Calculated properties

Q: What does B1WC give for high tridymite (SiO2) (+2.25% shear strain between [11-20] and [0001])?
A: The calculated minimum direct band gap is 7.202 eV.
In the lab, unstrained SiO2 (P42/mnm) shows an optical gap of 8.75 eV (single crystal, 290 K, optical absorption threshold).

Q: What does rVV10 give for C29H23OP (space group Cc)?
A: The calculated minimum direct band gap is 3.433 eV.

Q: What does r2SCAN give for MgSnC2N4 (space group R-3m)?
A: The calculated minimum direct band gap is 2.390 eV.

Task: estimate the TASK result for C11H12FAtN4O3 (space group P1).
Answer: calculated minimum direct band gap 3.660 eV

Task: estimate the r2SCAN+D3(BJ) result for ordered Mg0.5Zn1.5PbTe3 (space group P3m1) (on the lattice of MgHg2Zn3Te6).
Answer: calculated minimum direct band gap 0.910 eV

Task: estimate the PBEsol result for Ca3Sc2O6 (space group I4/mmm) (on the lattice of Sr3Sc2O6).
Answer: calculated minimum direct band gap 2.639 eV

Task: estimate the GW (G₀W₀@PBEsol) result for ordered In0.625Ga0.375S (space group Pm).
Answer: calculated minimum direct band gap 2.182 eV

Q: What does r2SCAN+D4 give for LuCuO3 (space group Pbcm) (+2.25% shear strain between [010] and [001])?
A: The calculated minimum direct band gap is 1.233 eV.

Task: estimate the TASK result for C10H18Br2N4S2Sn (space group P-1).
Answer: calculated minimum direct band gap 4.304 eV

Q: What does HSE06+D3 give for C4H6N2Se2Ge (space group Pmmn)?
A: The calculated minimum direct band gap is 4.282 eV.

Task: estimate the evGW0@r2SCAN result for ordered Tl2Cd0.5Hg0.5SiSe4 (space group P-42m) (on the lattice of Tl4CdHgSi2Te8).
Answer: calculated minimum direct band gap 2.079 eV and 50th-percentile optical transition energy 5.246 eV

Task: estimate the SCAN0 result for In2Al10AsP7Sb4 (space group Cm) (on the lattice of Ga2Al10AsP7Sb4).
Answer: calculated minimum direct band gap 1.583 eV

Q: What does PBEsol give for ordered Ga0.2Al0.8P0.4Sb0.5As0.1 (space group C2) (+2% biaxial strain in the (001) plane, other dimensions held)?
A: The calculated minimum direct band gap is 0.581 eV.

Q: What does r2SCANh give for ZnGaAsS (space group R3m) (-1.6% biaxial strain in the (0001) plane)?
A: The calculated minimum direct band gap is 1.943 eV.

Q: What does DD-PBE0 give for Na3AlF6 (space group I4/mmm) (at 15 GPa)?
A: The calculated minimum direct band gap is 12.19 eV.

Task: estimate the HSE06 result for SrPdBr6 (space group R-3).
Answer: calculated minimum direct band gap 1.936 eV, G_Hill 8.25 GPa, isotropic Young's modulus in the Voigt–Reuss–Hill (VRH) scheme 21.73 GPa, C11 29.30 GPa, C12 11.11 GPa and C13 15.59 GPa